Compound  Space group  System  Functional  Remark  Result  experimental value
α-GeTe  R3m  -  optB88-vdW  -  lowest q = 0 optical phonon frequency ν$_{opt}$ (minus sign if imaginary) 96.25 cm^-1  -
ordered ZnS$_{0.5}$Te$_{0.5}$  P$\bar{4}$m2, #115  -2.25% equibiaxial strain in (110), other strain components zero  Stillinger-Weber (force field)  -  lowest q = 0 optical phonon frequency ν$_{opt}$ (minus sign if imaginary) 121.2 cm^-1  -
B31 NiSi  -  +2.4% strain along [001], no Poisson relaxation  DFT (PBE)  -  lowest q = 0 optical phonon frequency ν$_{opt}$ (minus sign if imaginary) 142.2 cm^-1  -
PdHgO$_2$  Pmna, #53  -  SevenNet-0 (machine-learned potential)  -  lowest q = 0 optical phonon frequency ν$_{opt}$ (minus sign if imaginary) -31.18 cm^-1  -
ReCaBa$_2$S$_6$  I4/m, #87  -  PET-OMAD-S (machine-learned potential)  -  lowest q = 0 optical phonon frequency ν$_{opt}$ (minus sign if imaginary) 44.58 cm^-1  -
AgNO$_3$  R$\bar{3}$c, #167  lattice fixed to that of NaNO$_3$  MACE-MPA-0 (machine-learned potential)  -  lowest q = 0 optical phonon frequency ν$_{opt}$ (minus sign if imaginary) -30.09 cm^-1  -
TiMoAlC  P-3m1  at 2 GPa  PET-OMat-S (machine-learned potential)  -  lowest q = 0 optical phonon frequency ν$_{opt}$ (minus sign if imaginary) 90.34 cm^-1  -
TiSi  Cmmm, #65  biaxial ε$_∥$ = +3%, (001) plane  DFT (PBE)  -  lowest q = 0 optical phonon frequency ν$_{opt}$ (minus sign if imaginary) 118.2 cm^-1  -
WS$_2$  P6$_3$/mmc, #194  biaxial ε$_∥$ = -2%, (0001) plane  PBE+D3(BJ)  -  lowest q = 0 optical phonon frequency ν$_{opt}$ (minus sign if imaginary) 30.69 cm^-1; mean high-frequency relative permittivity 11.52; orientationally averaged refractive index in the long-wavelength limit 3.394  unstrained WS2 (3R, R3m): electronic permittivity = 6.8 (along c, 77 K, derived from reflectance at 0.83 um, liquid-nitrogen temperature); unstrained WS2 (P63/mmc): refractive index = 3.75 (at 1550 nm, in the basal plane, spectroscopic ellipsometry)
Cr$_5$W$_2$N$_7$  P$\bar{6}$m2, #187  -  PET-OMat-S (machine-learned potential)  -  lowest q = 0 optical phonon frequency ν$_{opt}$ (minus sign if imaginary) 48.38 cm^-1  -
ordered HgS$_{0.25}$Se$_{0.25}$Te$_{0.5}$  P$\bar{4}$2m, #111  -  DFT-LDA  -  lowest q = 0 optical phonon frequency ν$_{opt}$ (minus sign if imaginary) 21.39 cm^-1  -
Al$_2$Ru  I4/mmm, #139  +2% strain along [100], no Poisson relaxation  SevenNet-0 (machine-learned potential)  -  lowest q = 0 optical phonon frequency ν$_{opt}$ (minus sign if imaginary) 137.7 cm^-1  -
AlGa$_2$N$_3$  P3m1, #156  -  DFT (PBEsol)  -  lowest q = 0 optical phonon frequency ν$_{opt}$ (minus sign if imaginary) 121.5 cm^-1  -
Mn$_3$Pt  Pm$\bar{3}$m, #221  -  PET-OMat-S (machine-learned potential)  not the ground state  lowest q = 0 optical phonon frequency ν$_{opt}$ (minus sign if imaginary) 132.4 cm^-1  -
AgRu$_2$Nb  Fm$\bar{3}$m, #225  -  SevenNet-l3i5 (machine-learned potential)  -  lowest q = 0 optical phonon frequency ν$_{opt}$ (minus sign if imaginary) 91.74 cm^-1  -
ordered Cd$_{0.75}$Zn$_{0.25}$Se  Cmmm, #65  -  AM05  -  lowest q = 0 optical phonon frequency ν$_{opt}$ (minus sign if imaginary) -69.15 cm^-1  -